DFT results

compound, space group, system, theory, result, experimental value
orthorhombic SiCH₅Br, Cmc2₁, -, r2SCAN+D4, magnetic moment per atom 0.0 Bohr magnetons per atom, -
triclinic InTl₃Cl₆, P1̄, -, HSEsol, volume 29 Å³/atom, -
monoclinic SnAu₅K₄, C2/m, spin-unpolarized, r2SCAN meta-GGA, enthalpy of formation -0.3 eV atom⁻¹, -
monoclinic Fe₄SiP₃, Pm, -, r2SCAN meta-GGA, volume 11 Å³/atom, -
orthorhombic Co₃La₂Ge₅, Ibam, -, DFT (PBE), density ρ 7.67 g/cm3; E_compound − E_competing phases 12 meV/atom; atomisation energy per atom 4.80 eV atom⁻¹; DOS at the Fermi level 0.63 per eV per atom, -
hexagonal SrLiSb, P6₃/mmc, -, HSE06 hybrid DFT, calculated smallest valence-to-conduction band separation at the same k-point 1.82 eV, -
NaAl2OF5, P4/mmm, -, HSE06 hybrid DFT, calculated E_gap 7.4 eV, -
cubic BeFeMnSi, F4̄3m, spin-unpolarized, r2SCAN meta-GGA, shear modulus 109 GPa; tensile modulus 284 GPa, -
cubic YbBa₂SbO₆, Fm3̄m, -, r2SCAN meta-GGA, enthalpy of formation -2.9 eV atom⁻¹, -
Tl3PS4, C2/m, -, HSE06 hybrid DFT, calculated E_gap 2.5 eV, "Tl3PS4 (Pnma): band gap = 2.0 eV (from S K emission and absorption edges, error 0.2 eV, X-ray emission and absorption)"
HgF3, Cmmm, -, r2SCAN meta-GGA, enthalpy of formation -1.2 eV atom⁻¹, -
KAl(SO4)2, P-3m1, -, r2SCAN meta-GGA, volume 14 Å³/atom, KAl(SO4)2 (P321): volume = 12.72 Å³/atom (diffraction)
rhombohedral CrAlCl₆, R3, -, r2SCAN+U, density ρ 2.57 g/cm3; E_compound − E_competing phases -3 meV/atom, -
orthorhombic PdPbO₂, Imma, -, r2SCAN meta-GGA, volume 15 Å³/atom, volume = 15.05 Å³/atom (diffraction)
cubic AlLiC, F4̄3m, -, HSE06 hybrid DFT, calculated smallest valence-to-conduction band separation at the same k-point 4.41 eV, -
rhombohedral PdBa₈Te₅O₂₄, R3m, -, r2SCAN meta-GGA, magnetic moment per atom 0.1 Bohr magnetons per atom, -
orthorhombic AuLi₃O₂, Ibam, -, HSE06 hybrid DFT, calculated E_gap 2.0 eV, -
tetragonal Mn₂MgLiTe₄, I4̄, -, r2SCAN meta-GGA, density ρ 4.28 g/cm3; E_compound − E_competing phases 74 meV/atom; atomisation energy per atom 3.06 eV atom⁻¹; DOS at the Fermi level 0.43 per eV per atom, -
Yb2CCl2, P-3m1, -, DFT (PBEsol), f → unoccupied band transition energy within Hubbard-I 6.0 eV, -
rhombohedral FeLaO₃, -, -, r2SCAN+U, magnetic moment per atom 0.0 Bohr magnetons per atom, "FeLaO3 (orthorhombic perovskite, Pnma): saturation moment per atom = 0.0088 μB (single crystal, in a saturating field, weak ferromagnetic moment of canted antiferromagnet, bulk)"
monoclinic ZnSO₄, Pc, -, DFT (PBE), magnetic moment per atom 0.0 Bohr magnetons per atom, -
Pt2Te3, P21/m, -, optB86b-vdW, volume 24 Å³/atom, Pt2Te3 (R-3m): volume = 23.54 Å³/atom (diffraction)
chalcopyrite ZnSiP₂, I4̄2d, -, DFT (PBE), volume 19 Å³/atom, -
ZnPt(CN)4, P42/mcm, -, r2SCAN meta-GGA, magnetic moment per atom 0.0 Bohr magnetons per atom, -